{"formula": "intermetallic Pt2CuZn3", "sg": "P-3m1, No. 164", "xc": "r2SCAN", "energy of formation [eV/atom]": -0.4}
{"formula": "La3Pd4Ga4", "sg": "Immm", "xc": "r2SCAN", "energy of formation [eV/atom]": -0.9}
{"formula": "RaVN2 (radium vanadium nitride)", "sg": "Cmce, No. 64", "xc": "r2SCAN", "energy of formation [eV/atom]": -1.2}
{"formula": "intermetallic Zn12Sn", "sg": "I4/mmm, No. 139", "xc": "r2SCAN", "energy of formation [eV/atom]": 0.1}
{"formula": "Tl4Mg3SnF12", "sg": "Im-3m", "xc": "r2SCAN", "energy of formation [eV/atom]": -2.8}
{"formula": "SrBe2F6 (strontium beryllium fluoride)", "sg": "C2/c, No. 15", "xc": "r2SCAN", "energy of formation [eV/atom]": -3.7}
{"formula": "CaPd2Si2", "sg": "P4/nmm", "xc": "r2SCAN", "energy of formation [eV/atom]": -0.8}
{"formula": "Sc2HfP2 (scandium hafnium phosphide)", "sg": "P4/mbm, No. 127", "xc": "r2SCAN", "energy of formation [eV/atom]": -1.3}
{"formula": "C18H8F16I2N4", "sg": "P-1, No. 2", "xc": "r²SCAN+rVV10", "energy of formation [eV/atom]": -0.7}
{"formula": "TaMnGe (tantalum manganese germanide)", "sg": "Pnma, No. 62", "xc": "r2SCAN", "energy of formation [eV/atom]": -0.3}
{"formula": "CuSbSe", "sg": "Pnma, No. 62", "xc": "r2SCAN", "energy of formation [eV/atom]": -0.2}
{"formula": "Li7FeO5F", "sg": "P1, No. 1", "xc": "r²SCAN+U", "energy of formation [eV/atom]": -2.1}
{"formula": "Nb2Mo4Ge3C3", "sg": "C2/c", "xc": "r2SCAN", "energy of formation [eV/atom]": -0.3}
{"formula": "Pb2BiSbO8", "sg": "Cmmm, No. 65", "xc": "r2SCAN", "energy of formation [eV/atom]": -1.2}
{"formula": "Li4AgCu3F12", "sg": "Im-3", "xc": "r2SCAN", "energy of formation [eV/atom]": -2.3}
{"formula": "intermetallic Mg3PdZn", "sg": "C2/m, No. 12", "xc": "r2SCAN", "energy of formation [eV/atom]": -0.3}
{"formula": "intermetallic YAu3Zn9", "sg": "C2/m, No. 12", "xc": "r2SCAN", "energy of formation [eV/atom]": -0.3}
{"formula": "intermetallic PdAuSn2", "sg": "P-3m1, No. 164", "xc": "r2SCAN", "energy of formation [eV/atom]": -0.3}
{"formula": "CuTi3Sn2(PO4)6", "sg": "P1, No. 1", "xc": "r²SCAN+U", "energy of formation [eV/atom]": -2.5}
{"formula": "Hf3SnC (hafnium tin carbide)", "sg": "Cmcm, No. 63", "xc": "r2SCAN", "energy of formation [eV/atom]": -0.7}
{"formula": "SrLaNiRuO6", "sg": "Pc, No. 7", "xc": "r²SCAN+U", "energy of formation [eV/atom]": -2.4}
{"formula": "SrAgVTe3 (strontium silver vanadium telluride)", "sg": "P2_1/m, No. 11", "xc": "r²SCAN+rVV10", "energy of formation [eV/atom]": -0.9}
{"formula": "intermetallic MgHfZn2", "sg": "P4/mmm, No. 123", "xc": "r2SCAN", "energy of formation [eV/atom]": -0.2}
{"formula": "Zr6O (zirconium oxide)", "sg": "P-31m, No. 162", "xc": "r2SCAN", "energy of formation [eV/atom]": -0.9}
{"formula": "Zr4AuGe", "sg": "P4/mcc", "xc": "r2SCAN", "energy of formation [eV/atom]": -0.6}
{"formula": "MnPF", "sg": "P-1", "xc": "r2SCAN", "energy of formation [eV/atom]": -1.5}
{"formula": "Cs2HgCdBr6 (cesium mercury cadmium bromide)", "sg": "P2_1/c, No. 14", "xc": "r²SCAN+rVV10", "energy of formation [eV/atom]": -1.3}
{"formula": "Hf3Co6Si2 (hafnium cobalt silicide)", "sg": "Im-3m, No. 229", "xc": "r2SCAN", "energy of formation [eV/atom]": -0.5}
{"formula": "Li3UN3 (lithium uranium nitride)", "sg": "Pm-3m, No. 221", "xc": "r2SCAN", "energy of formation [eV/atom]": -1.2}
{"formula": "Th4Fe13Sn5", "sg": "P4/mbm", "xc": "r2SCAN", "energy of formation [eV/atom]": -0.2}
{"formula": "Sc5Co4Ni", "sg": "P4/mmm", "xc": "r2SCAN", "energy of formation [eV/atom]": -0.3}
{"formula": "LaOF", "sg": "F-43m", "xc": "r2SCAN", "energy of formation [eV/atom]": -4.1, "observed": "LaOF (R-3m): formation enthalpy = -1211 kJ/mol (powder, 298 K, oxide melt drop solution calorimetry)"}